* InSn (P4/mmm): HSE06 mean atomic volume 27.2 A^3/atom
* GdIrSi3 (I4mm): r2SCAN mean atomic volume 17.2 A^3/atom
* HgPb2ZnTe4 (C2/m): PBEsol mean atomic volume 28.8 A^3/atom
* Ba2CuSi (R3m): PBEsol mean atomic volume 34.3 A^3/atom
* TaRu3Ga2 (P4/mmm): PET-MAD-S 1.6 (machine-learned potential) mean atomic volume 14.4 A^3/atom
* InGaNBi (Pmn21): r2SCAN mean atomic volume 22.3 A^3/atom
* MoGe2 (P6222): LAK mean atomic volume 15.5 A^3/atom; vs experiment: MoGe2 (Pnma): volume = 15.65 Å³/atom (diffraction)
* BAl6P6As (R3m): PBEsol mean atomic volume 19.5 A^3/atom